Computed values

| crystal | symmetry | case | functional | remark | result | experiment |
|---|---|---|---|---|---|---|
| ordered Mg0.4Zn0.6O | I4/mmm | +3% biaxial strain in the (001) plane | rigid-ion Morse (force field) | - | energy relative to the unstrained cell 15.06 meV/atom; mean in-plane stress, positive in tension 8.030 GPa | - |
| AlPd2 | I4/mmm | - | PBEsol | - | volume 14.1 Å³ per atom | - |
| Ca2OsO6 | P-3 | - | r2SCAN+D3(BJ) | - | mean electron mass 1.16 electron masses | - |
| ZrGeO4 | Cmmm | +1.5% biaxial strain in the (001) plane | r²SCAN | - | longest distance from Zr to its first shell of neighbours 2.156 Å; strain normal to the (001) plane -0.937 % | - |
| Sc2InAlN4 | Pm | -1% uniaxial strain along [010] | PBEsol | - | calculated smallest direct gap 2.076 eV | - |
| Lu4N2S2Se | C2/m | - | PET-OMat-S (machine-learned potential) | - | shear modulus (Hill average) 46.13 GPa; Young's modulus (Hill average) 116.2 GPa; Poisson's ratio (Hill average) 0.260; longitudinal speed of sound in a polycrystal 4.256 km/s; transverse speed of sound in a polycrystal 2.425 km/s; elastic Debye temperature 293.3 K | - |
| Mg2ScSn | P4/mmm | +1.2% biaxial strain in the (001) plane | SG4 | - | lowest optical phonon at the zone centre (negative if imaginary) 143.0 cm⁻¹ | - |
| Ti5Mo | Cmmm | - | PET-MAD-S 1.6 (machine-learned potential) | without LO-TO splitting | top optical phonon 250 cm⁻¹ | - |
| β-Sn | I41/amd | - | r²SCAN | - | volume 27.6 Å³ per atom | volume = 27.05 Å³/atom (diffraction) |
| Mg2LaYPd2Si4 | C222 | - | HISS | - | calculated band gap 0.00 eV | - |
| InGa2AlAs4 | Pmm2 | +0.8% biaxial strain in the (001) plane | PET-OMAD-S (machine-learned potential) | - | energy relative to the unstrained cell 0.817 meV/atom; mean in-plane stress, positive in tension 0.676 GPa | - |
| Ca2In4S7O | R3m | - | r²SCAN | - | mean electron mass 0.29 electron masses | - |
| In3Al2NAs4 | Imm2 | - | r²SCAN | - | density of states within about 0.2 eV of the Fermi level 0.017 states/eV per atom | - |
| Ga7P4As2Sb | R3m | - | r²SCAN | - | lowest optical phonon at the zone centre (negative if imaginary) 37.09 cm⁻¹; mean lattice thermal conductivity at 300 K 22.96 W/(m K); lattice thermal conductivity across the c axis at 300 K 27.40 W/(m K); lattice thermal conductivity along the c axis at 300 K 14.09 W/(m K); mean lattice thermal conductivity at 300 K with a single isotope of each element 23.66 W/(m K) | - |
| MoMnIrSi | Imm2 | - | r2SCAN+rVV10 | doubtful | net moment 0.52 μB per atom | - |
| ordered Ga0.2Al0.8Sb | I-4m2 | - | LDA | - | mean electron mass 0.14 electron masses | - |
| Au3Li | Pm-3m | - | r²SCAN | - | lowest optical phonon at the zone centre (negative if imaginary) 84.76 cm⁻¹; electron-phonon coupling constant λ 0.293; electrons' mean free path at 300 K 18.14 nm | - |
| TaGeP | P4/nmm | - | r²SCAN | - | density of states within about 0.2 eV of the Fermi level 0.213 states/eV per atom | - |
| alpha-GeTe | R3m | +3.6% shear strain between [11-20] and [1-100] | optPBE-vdW | - | energy relative to the unstrained cell 3.695 meV/atom; shear stress 1.120 GPa | - |
| Sr3Al2As4 | C2/c | - | PBEsol | - | lowest optical phonon at the zone centre (negative if imaginary) 53.98 cm⁻¹ | - |
| AgIn2BiI6 | R3 | - | AM05 | - | bulk modulus 22 GPa | - |
| CsRbV2N4 | F-43m | - | PET-MAD-S 1.6 (machine-learned potential) | - | energy of formation -0.99 eV per atom | - |
| CdIn4P4Se | R3m | +2.4% shear strain between [1-100] and [11-20] | r2SCAN+D3(BJ)-ATM | - | energy relative to the unstrained cell 1.582 meV/atom; shear stress 0.812 GPa | - |
| Mg2Hg4Se5S | Cm | - | r²SCAN | - | energy of formation -0.66 eV per atom | - |